First-principles data

* Ga₃In₂As₃Sb₂ (Cm): MACE-MPA-0 (machine-learned potential) energy of formation -0.22 eV per atom
* GeSSe (P3m1), neutral S vacancy (site 2 of 2), 24-atom cell: PBE+D3(BJ) density of states within about 0.4 eV of the Fermi level 0.223 states/eV per atom
* GaTlSeTe (R3m), ultrathin sheet, 3-layer-thick film: PBEsol+D3 cleavage energy 0.49 J/m²
* GaInPAs (R3m), neutral phosphorus-site vacancy (VP), relative to the pure elements, supercell of 28 atoms: WC (remark: doubtful: it includes the strain energy of another functional's geometry) defect formation energy 2.68 eV
* HgMgBr₄, ultrathin sheet: HSE06@PBE calculated band gap 3.17 eV
* 2H-AlN, germanium substituting for aluminum (GeAl), -1.5% biaxial strain in the (0001) plane, 1/18 doping: PBE net spin moment of the cell 0.924 μB, largest spin moment on one atom 0.195 μB
* orthorhombic PbCl₂, antimony substituting for lead (SbPb), 25% Sb-doped: r2SCAN (remark: doubtful) net spin moment of the cell 0.200 μB, largest spin moment on one atom 0.082 μB
* GaCuPtAs (P3m1): PBEsol lattice constant a 3.811 Å, lattice constant c 5.153 Å, density 10.33 g/cm³, mean distance to the nearest neighbour 2.522 Å, shortest distance between two atoms 2.510 Å
* Sc₃In₅N₈ (Cmm2), zinc substituting for indium (ZnIn) (site 3 of 4), 20% Zn-doped: HSE06 calculated widest gap near the Fermi level 1.677 eV, calculated gap between filled and empty levels 0.000 eV
* β-Ge₃N₄ (P6₃/m), (0001) slab, t_film = 4.7 Å: PBEsol electron affinity 5.75 eV
* In₅P₂As₂Sb (Imm2): PBE energy of formation -0.20 eV per atom
* AlGa₃P₄ (P-4m2), silicon substituting for phosphorus (SiP) (next to 4 Ga), 1 out of 16: LDA (remark: doubtful: it includes the strain energy of another functional's geometry) substitution energy 1.76 eV
* TiSb₂ (I4/mcm): PET-OMAD-S (machine-learned potential) volume 21.0 Å³ per atom [observed: volume 21.42 Å³/atom (293 K, diffraction)]
* NiCo₂Si₆ (P-3m1), iron substituting for cobalt (FeCo), 25% Fe-doped: PBE density of states within about 0.4 eV of the Fermi level 0.323 states/eV per atom
* TlRbO (P4/nmm), phosphorus substituting for oxygen (PO), 1 out of 8: PBEsol substitution energy 3.32 eV
* Si2CGe (Pmm2), Ga substituting for Si (next to 2 Ge and 2 Si), 1 in 16: r2SCAN density of states within about 0.4 eV of the Fermi level 0.185 states/eV per atom